Simulation summary

InAlPSb in Pmm2, orthorhombic, +2% biaxial strain parallel to (001) by r2SCAN meta-GGA => energy relative to the unstrained structure 6.201 meV/atom, average in-plane stress (σ$_{xx}$ + σ$_{yy}$)/2 (tensile > 0) 1.776 GPa
BaSrZrTiO$_{6}$ in P4/n, tetragonal by DFT (PBE) => electron effective mass 0.63 m_0
ordered Al$_{0.5}$Ga$_{0.5}$As in Ima2, orthorhombic by DFT (PBE) => mass density 4.328 g/cm3, average nearest-neighbor distance 2.483 angstrom, unit-cell edge length a 8.118 angstrom, unit-cell edge length b 8.117 angstrom, cell parameter along the c axis 11.48 angstrom
Cd2Zn2S3Se in P3m1, -3% biaxial strain in the (0001) plane by PBE0@PBE => calculated E$_{g}$^dir 2.815 eV
Zr$_{3}$Ge$_{3}$N$_{8}$ in C2, monoclinic by DFT (PBE) => E$_{form}$ -0.63 eV per atom
ZrCl4 in P2/c, -2.4% biaxial strain in the (010) plane by PBE+D3(BJ) => unit-cell edge length a 6.173 angstrom, unit-cell edge length b 7.559 angstrom, cell parameter along the c axis 6.059 angstrom, mass density 2.889 g/cm3, average nearest-neighbor distance 2.388 angstrom, minimum first-shell distance around Zr 2.323 angstrom; vs observed: ZrCl4 (P2/c): a = 6.361, b = 7.407, c = 6.256 Å (X-ray diffraction, on the paper's own axes); unstrained ZrCl4 (monoclinic, P2/c): density = 2.803 g/cm³ (288 K)
CaCu5-type ThNi$_{5}$ by DFT-LDA => total magnetic moment per atom 0.11 μ_B/atom
α-molybdenum ditelluride, uniaxial strain ∥ [1-100]: +2.4% by r2SCAN+rVV10 (remark: without LO-TO splitting) => ω$_{max}$(Γ) 292 cm^-1; vs observed: unstrained MoTe2 (P63/mmc): highest zone-centre phonon = 290 cm⁻¹ (micro-Raman)
MoW$_{3}$Se$_{6}$Te$_{2}$, sheet, uniaxial strain of -1% in the sheet plane, transverse to the shortest primitive vector by HSE06@PBE => calculated band gap 1.82 eV
ordered Sn$_{0.2}$Ge$_{0.1}$Si$_{0.7}$ in Imm2, orthorhombic, shear strain of +1.5% between the [001] and [100] directions by r2SCAN meta-GGA => energy relative to the unstrained structure 1.011 meV/atom, σ$_{shear}$ 0.943 GPa
GeSiO4 in P21, +1.6% uniaxial strain along [001] by mBJ (remark: doubtful) => harmonic mean of the directional hole effective masses 3.734 m_0
Ni$_{2}$InSn in Fm-3m, cubic, +1% biaxial strain parallel to (001) by vdW-DF-cx => electronic DOS in a window of about ±0.2 eV centered on the Fermi energy 0.322 states/eV per atom, avg. Fermi velocity v$_{F}$ 8.023 10⁵ m/s, energy relative to the unstrained structure 1.335 meV/atom, average in-plane stress (σ$_{xx}$ + σ$_{yy}$)/2 (tensile > 0) 1.311 GPa
Ca2AsCl in P3m1 by PBE+D3 => calculated band gap 1.96 eV
GeSi2N4 in R3m, at 4 GPa by r2SCAN meta-GGA => unit-cell edge length a 5.549 angstrom, cell parameter along the c axis 13.66 angstrom, mass density 5.054 g/cm3, average nearest-neighbor distance 1.835 angstrom, minimum first-shell distance around N 1.782 angstrom, longest center-to-vertex distance in the N coordination polyhedron 1.959 angstrom
Sc$_{4}$RuZnGa$_{2}$ in R-3m, rhombohedral, uniaxial strain ∥ [0001]: -0.75% by DFT (PBEsol) => mean transverse strain ε$_{trans}$ 0.142 %
manganese metavanadate (MnV$_{2}$O$_{6}$) in C2/m, monoclinic by r2SCAN meta-GGA => total magnetic moment per atom 0.56 μ_B/atom